Computed values

compound, symmetry, case, functional, remark, result, measured
orthorhombic MgAl2(100) surface, "Cmcm, #63", thickness t = 8.3 Å, r²SCAN, -, work function Φ 4.12 eV, -
SiO2, P-1, "Bi substituting for Si (site 1 of 2), 1 in 12", HSE06@PBE, -, calculated maximum gap around the Fermi energy 4.256 eV; calculated energy of the lowest unoccupied state relative to the highest occupied state 1.571 eV; total magnetic moment per cell 1 μB; largest atomic spin magnetic moment 0.161 μB, undoped SiO2 (phase not stated): band gap = 9.0 eV (300 K)
trigonal Ga6P5As, "P3m1, #156", -, DFT-LDA, -, calculated maximum gap around the Fermi energy 1.279 eV; calculated energy of the lowest unoccupied state relative to the highest occupied state 1.279 eV, -
orthorhombic PtPdSi2(010) surface, "Pmc21, #26", thickness t = 12.0 Å, r²SCAN, -, ⟨d_NN⟩ 2.400 Å; film thickness measured between the outermost atomic centers 10.83 Å; smallest interatomic separation 2.374 Å, -
orthorhombic TaNbN2, "Imm2, #44", -, PET-OMAD-S (machine-learned potential), -, V/N 10.7 Å³ per atom, -
monoclinic W4S5Te3, "Cm, #8", -, PBE+D3(BJ), -, V/N 20.1 Å³ per atom, -
rhombohedral AlBP2, "R3m, #160", "point defect V_{Al}⁰, periodic cell with 28 atoms", GGA-PBEsol, "doubtful: the moment doesn't fit the electron count, so bands are partly filled on this k-mesh", total magnetic moment per cell 0.515 μB; largest atomic spin magnetic moment 0.048 μB, -
corundum-type In2O3, R-3c, "(0001) surface, 9.7 Å film", GGA-PBEsol, -, ionization potential (IP) 6.58 eV, In2O3 (Ia-3): ionisation energy = 8.15 eV
cubic Na3LiI4, "Pm-3m, #221", -, GGA-PBEsol, -, average electronic part of the relative permittivity 3.636; long-wavelength refractive index n_∞ averaged over polarisation directions 1.907; birefringence (n_e − n_o) 0.000, -
wurtzite silicon carbide(10-10) surface, -, "H-passivated thin film, t = 5.4 Å", optB88-vdW, -, electron affinity 1.46 eV, -
tetragonal Mn2CoNi(110) surface, "P4/mmm, #123", thickness t = 6.1 Å, GGA-PBEsol, -, net magnetization 2.09 μB/atom, -
2H-copper scandium oxide, "P63/mmc, #194", -, rigid-ion Morse (force field), -, V/N 12.7 Å³ per atom, "volume = 12.79 Å³/atom (250 K, diffraction)"
TiTaO4, P4/mmm, -, GGA-PBEsol, -, largest atomic spin magnetic moment 0.685 μB, -
monoclinic BiSb3Te6, "Pm, #6", "nanosheet, 1-layer", PBEsol+D3, -, calculated minimum direct energy gap 0.958 eV, "bulk BiSb3Te6 (alloy, R-3m): band gap = 0.17 eV (FTIR absorption edge)"
orthorhombic WRuO4(010) surface, "Cmmm, #65", thickness t = 6.8 Å, GGA-PBEsol, -, surface energy γ 1.24 J/m2, -
NiSnAs2, R3m, -, PET-OMat-S (machine-learned potential), -, formation energy from the elements -0.02 eV atom⁻¹, -